compound & symmetry & system & functional & average volume per atom [Å³/atom] & expt. \\
\hline
AlCuNi & I4mm, #107 & - & PET-OMat-S (machine-learned potential) & 12.1 & - \\
face-centered cubic Ir & - & P = 8 GPa & MEAM (force field) & 13.9 & Ir (Fm-3m) at ambient pressure: volume 14.15 Å³/atom (diffraction) \\
Ta$_2$NaKO$_6$ & P4/mmm, #123 & - & PBE & 12.8 & - \\
MnP-type NiGe & - & uniaxial strain ∥ [001]: -0.5% & PET-MAD-S 1.6 (machine-learned potential) & 13.3 & unstrained NiGe (Pnma): volume 13.40 Å³/atom (diffraction) \\
GaMg$_3$As & Pm-3m, #221 & - & r2SCAN & 24.4 & - \\
AlInAsCl & R3m, #160 & - & rev-vdW-DF2 & 29.0 & - \\
SnSc2S2Te2 & I-4m2 & - & PET-MAD-S 1.6 (machine-learned potential) & 26.4 & - \\
LiInO & P4/mmm, #123 & - & PBE & 14.0 & - \\
rock-salt LaSb & Fm-3m & at 1 GPa & TPSS & 34.2 & LaSb (Fm-3m) at ambient pressure: volume 34.17 Å³/atom (diffraction) \\
Ga$_3$InAs$_2$Sb$_2$ & Cmm2, #35 & (001)-plane biaxial strain: -1% & SevenNet-0 (machine-learned potential) & 28.0 & - \\
In$_3$Sc$_2$Y$_3$N$_8$ & Cm, #8 & (010)-plane biaxial strain: +2% & PBEsol & 13.3 & - \\
NaCl-type PaC & - & - & LDA & 15.6 & - \\
Ga$_2$AsSb & P3m1, #156 & - & PBEsol & 25.6 & - \\
Ga$_5$InN$_6$ & Cm, #8 & (001)-plane biaxial strain: -0.5% & PBEsol & 11.9 & - \\
ScInCd2Al2O8 & Pm & at 3 GPa & PBE & 12.2 & - \\
2H-WTe$_2$ & P6$_3$/mmc, #194 & - & optB88-vdW & 27.3 & - \\
Zn$_3$MgO$_4$ & Cm, #8 & - & r2SCAN & 11.8 & - \\
CdZnS2 & P-6m2 & started as P-6m2 & LDA & 21.1 & - \\
ZrHfN$_2$ & C2, #5 & - & SevenNet-l3i5 (machine-learned potential) & 12.0 & - \\
PbHg3Se2Te2 & Pm & - & SevenNet-l3i5 (machine-learned potential) & 36.3 & - \\
cubic PbZrO3 & Pm-3m & - & PW91 & 14.5 & PbZrO3 (Pbam): volume 14.25 Å³/atom (300 K, diffraction) \\
Hg2STe & P3m1 & - & PET-MAD-S 1.6 (machine-learned potential) & 30.7 & - \\
PtRb$_2$Cl$_4$ & P4/mmm, #123 & uniaxial strain ∥ [110]: +3% & MACE-MPA-0+D3(BJ) (machine-learned potential) & 32.3 & - \\
PdNa$_2$C$_2$ & P-3m1, #164 & (0001)-plane biaxial strain: +2% & PBE & 19.2 & - \\